First-principles data

At the vdW-DF level, VMoZn6 (P4/mmm) shows a volume of 14.7 Å³/atom. At the DFT (PBEsol) level, Ge3Si7 (R3m) (+1% biaxial strain in the (0001) plane) shows a volume of 21.1 Å³/atom. According to SevenNet-0 (machine-learned potential), Cd2HgSeTe2 (P3m1) has a volume of 34.5 Å³/atom. According to GFN1-xTB (tight binding), TaNbW2Se8 (P-6m2) (-1.5% uniaxial strain along [11-20]) has a volume of 18.3 Å³/atom. At the MACE-MPA-0 (machine-learned potential) level, ScGa3O6 (Cm) shows a volume of 10.9 Å³/atom. At the PET-MAD-S 1.6+D3(BJ) (machine-learned potential) level, In3GaAlSb5 (Cm) (+0.5% uniaxial strain along [100]) shows a volume of 32.1 Å³/atom. At the DFT (PBE) level, TiMoC (P3m1) shows a volume of 12.6 Å³/atom. At the rigid-ion Morse (force field) level, GeSi3O8 (C2) shows a volume of 14.5 Å³/atom. At the DFT (PBEsol) level, SrAl2SnO6 (R32) shows a volume of 10.5 Å³/atom. According to MACE-MPA-0 (machine-learned potential), CdZnSeTe (R3m) has a volume of 23.8 Å³/atom. At the PET-MAD-S 1.6+D3(BJ) (machine-learned potential) level, GeSi2N4 (Cc) shows a volume of 10.0 Å³/atom. In experiments on unstrained CsAgO (I4/mmm), the volume is 26.96 Å³/atom (diffraction). According to CHGNet 0.3.0 (machine-learned potential), CsAgO (I4/mmm) (-0.75% uniaxial strain along [100]) has a volume of 28.2 Å³/atom. At the PET-MAD-S 1.6 (machine-learned potential) level, SnSi2 (I-4m2) (+0.8% biaxial strain in the (110) plane) shows a volume of 24.9 Å³/atom. At the DFT (PBE) level, Sc6InAlN8 (Pmmm) (-0.75% uniaxial strain along [100]) shows a volume of 11.3 Å³/atom. According to SevenNet-0 (machine-learned potential), HfSn2GeO8 (Cmm2) has a volume of 11.9 Å³/atom. At the r2SCAN+rVV10 level, zinc-blende SiGe (F-43m) shows a volume of 21.3 Å³/atom. According to MACE-MPA-0 (machine-learned potential), SnGe4Se5 (Cm) has a volume of 24.6 Å³/atom. Measurements on Au (P63/mmc) find a volume of 17.77 Å³/atom (diffraction). At the DFT (PBE) level, hcp Au shows a volume of 17.9 Å³/atom. At the DFT (PBE) level, Tm2Ni3Si4 (Cmce) shows a volume of 14.7 Å³/atom. At the r2SCAN+D4 level, InGaN2 (P-4m2) (+0.5% biaxial strain in the (001) plane) shows a volume of 13.3 Å³/atom. Experiment gives InGaO3 (P63/mmc) a volume of 11.42 Å³/atom (diffraction). According to PET-OMat-S (machine-learned potential), InGaO3 (R-3) has a volume of 11.6 Å³/atom. According to DFT (PBE), PbGeSi4 (P3m1) has a volume of 24.0 Å³/atom. According to rev-vdW-DF2, MgSn3O4 (P4mm) has a volume of 17.9 Å³/atom. According to rev-vdW-DF2, WReSeTe3 (P3m1) has a volume of 24.4 Å³/atom.